Task: estimate the PBEsol result for the (11-20) surface of RuCo2Ni2Al5 in Cm (6.1 Å film).
Answer: magnetic moment 0.00 Bohr magnetons per atom

Q: What does PBEsol give for a Tl₂MnSiSe₄(100) slab in I-42m, #121 (d_slab = 11.9 Å) (remark: not the ground state)?
A: The ionization energy is 5.15 eV.

Q: What does r2SCAN give for the (110) surface of ScAg4 in I4/m (4.6 Å film)?
A: The avg. NN distance rNN is 2.865 Å, the film thickness t from the outermost nuclear positions is 3.570 Å and the closest atom–atom distance is 2.858 Å.

Q: What does r2SCAN give for Ir₂RhGa₄ in I4/mmm, #139?
A: The cell parameter a is 6.045 Å and the c-axis lattice parameter is 5.814 Å.

Q: What does HSE06 give for the (11-20) surface of TiS in P63/mmc (14.4 Å film)?
A: The theoretical bandgap is 0.00 eV.

Q: What does HSEsol give for the (001) surface of Sc2InN3 in Cmcm (6.8 Å film)?
A: The ionization energy is 4.73 eV.

Task: estimate the HSEsol result for the neutral Va_Au defect (site 2 of 2) in MgAu₆Ag in P-6m2, #187 (supercell size: 24 atoms).
Answer: density of states within about 0.4 eV of the Fermi energy 0.232 states/eV per atom

Task: estimate the r2SCAN result for the Ge_Al defect in La₂Ir₄AlSn₃ in P-4m2, #115 (1/4 substitution).
Answer: substitution energy 0.37 eV

Task: estimate the HSE06 result for S substituting for B in Nb3B2 in P4/mbm (1 in 12).
Answer: density of states within about 0.4 eV of the Fermi energy 0.234 states/eV per atom

Q: What does BEEF-vdW give for the neutral Va_Se defect (site 2 of 3) in Cu₃SbSe₄ in Pmn2₁, #31 (supercell size: 32 atoms)?
A: The density of states within about 0.4 eV of the Fermi energy is 0.351 states/eV per atom.

Q: What does optB86b-vdW give for K₂Mo₃As₃ in P-6m2, #187?
A: The density of states within about 0.4 eV of the Fermi energy is 0.544 states/eV per atom.

Q: What does r2SCAN give for La₃RhIn₃Si₂ in P31m, #157?
A: The density of states within about 0.4 eV of the Fermi energy is 0.397 states/eV per atom.

Q: What does r2SCAN give for the neutral Va_C defect (next to 1 Nb, 1 Ta and 4 Ti) in ordered TiTa₀.₅Nb₀.₅C₂ in I4/mmm, #139 (supercell size: 32 atoms)?
A: The density of states within about 0.4 eV of the Fermi energy is 0.302 states/eV per atom.

Task: estimate the HSE06 result for RbUO₃ in Pm-3m, #221.
Answer: theoretical HOMO-LUMO energy gap ΔEHL 3.401 eV and largest single-site spin moment (m_max) 0.879 Bohr magnetons
Experiment gives it an ordered moment of 0.2 μB (for U, roughly, at a low temperature, by neutron diffraction, on a powder).

Q: What does BEEF-vdW give for the Mn_Ni defect in FeNiSe₄ in C2/m, #12 (1/6 substitution) (remark: doubtful: it includes the strain energy of another functional's geometry)?
A: The substitution energy is -0.63 eV.

Q: What does r²SCAN+rVV10 give for La₂VRh₃As₄ in C222, #21?
A: The density of states within about 0.4 eV of the Fermi energy is 0.460 states/eV per atom, the spin polarization near EF is 8.72 % and the largest single-site spin moment (m_max) is 2.191 Bohr magnetons.